DFT results

Compound  Symmetry  Case  Theory  Remark  Result  experiment
Pd5Ba  P6/mmm  -  DFT-LDA  -  volume 18.3 Å³/atom  -
AlGaIn4As6  Cm  -  MACE-MPA-0 (machine-learned potential)  -  volume 27.6 Å³/atom  -
InLi3  I4/mmm  -  DFT (PBE)  -  formation energy -0.23 eV/atom  -
Al4Ni3  C2/m  biaxially strained by +2.4% in the (100) plane  DFT (PBEsol)  -  lattice constant a 10.89 Å; lattice constant b 3.933 Å; lattice constant c 4.867 Å; density 4.773 g/cm³; mean distance to the nearest neighbour 2.388 Å; shortest distance from Ni to its first shell of neighbours 2.363 Å  -
Ru2MoZrN2  P4mm  -  DFT-LDA  doubtful  shortest distance from Zr to its first shell of neighbours 2.135 Å; longest distance from Zr to its first shell of neighbours 2.135 Å  -
WGeSi  C2/m  -  r2SCAN meta-GGA  -  formation energy -0.07 eV/atom  -
BeSO4  I-4  uniaxially strained by -1% along [110]  DFT (PBEsol)  -  lattice constant c 6.946 Å; density 2.473 g/cm³; mean distance to the nearest neighbour 1.500 Å; shortest distance from O to its first shell of neighbours 1.477 Å; longest distance from O to its first shell of neighbours 1.620 Å; mean transverse strain 0.079 %  unstrained BeSO4 (I-4): a = 4.49, c = 6.9 Å (diffraction); unstrained BeSO4 (α, tetragonal, I-4): density 2.44 g/cm³
Na2O  Pnma  -  DFT (PBEsol)  -  calculated band gap 1.75 eV  -
Mn2O3  R-3c  spins alternating (10-10) planes  DFT (PBEsol)  -  density 5.340 g/cm³; mean distance to the nearest neighbour 1.868 Å  Mn2O3 (bixbyite, Tl2O3 type, Ia-3): density 5.032 g/cm³ (298 K, X-ray density)
Al5In3N8  P3m1  applied [1-100]–[0001] shear of +2.25%  DFT (PBEsol)  -  mean distance to the nearest neighbour 1.940 Å; shortest distance from Al to its first shell of neighbours 1.872 Å; longest distance from Al to its first shell of neighbours 1.968 Å  -
FeSrCO2  P4/mmm  -  PW91+U  -  magnetic moment 0.41 μB/atom  -
Bi5Sb3  R3m  -  MACE-MPA-0 (machine-learned potential)  -  lowest optical phonon at the zone centre (negative if imaginary) 24.44 cm⁻¹  -
Ni8GeSi7  Cm  -  r2SCAN meta-GGA  -  lattice constant a 11.20 Å; lattice constant b 6.665 Å; lattice constant c 5.174 Å; density 6.352 g/cm³; mean distance to the nearest neighbour 2.272 Å; β of the conventional cell 90.06 °  -
Mo2S3Se  -  isolated sheet  DFT (PBEsol)  -  lattice constant a 3.171 Å; lattice constant b 5.488 Å; mean distance to the nearest neighbour 2.409 Å; height between the outermost atoms 3.272 Å  -
Cu4KAs2  R-3m  (0001) in-plane biaxial strain of +3%, no out-of-plane cell relaxation  PET-OMAD-S (machine-learned potential)  -  energy relative to the unstrained cell 18.09 meV/atom; mean in-plane stress, positive in tension 5.177 GPa  -
Ge5SSeTe3  I4mm  -  DFT (PBE)  -  calculated smallest direct gap 0.389 eV  -
AlYO3  Imma  biaxially strained by +1% in the (001) plane  DFT (PBEsol)  -  energy relative to the unstrained cell 2.161 meV/atom; mean in-plane stress, positive in tension 3.518 GPa  -
Ga3PSb2  P3m1  -  SevenNet-0 (machine-learned potential)  -  formation energy -0.18 eV/atom  -
Si2CO6  C2  -  optB88-vdW  -  bulk modulus 94 GPa  -
NaNbO3  R3c  -  DFT (PBE)  -  calculated smallest direct gap 2.773 eV  NaNbO3 (Pbcm): smallest direct gap 4.45 eV (295 K, spectroscopic ellipsometry)
ScBi2FeO6  C2/m  on the lattice of RuBi2FeO6  r2SCAN meta-GGA  -  density of states within about 0.2 eV of the Fermi level 0.315 states/eV per atom; spin polarisation near the Fermi level -66.92 %; largest spin moment on one atom 2.400 μB  -
Cd5Mg3Te8  Amm2  Amm2 configuration, 54% heteroatomic pairs  DFT-LDA  -  formation energy -0.50 eV/atom  -
Cu2NiO3  P42/mmc  -  DFT-LDA  -  density of states within about 0.4 eV of the Fermi level 0.601 states/eV per atom; elastic constant C11 255.3 GPa; elastic constant C12 101.3 GPa; elastic constant C13 177.7 GPa; elastic constant C33 442.1 GPa; elastic constant C44 -8.17 GPa  -
Ta5VN6  P-6  -  r2SCAN meta-GGA  -  density of states within about 0.4 eV of the Fermi level 0.155 states/eV per atom  -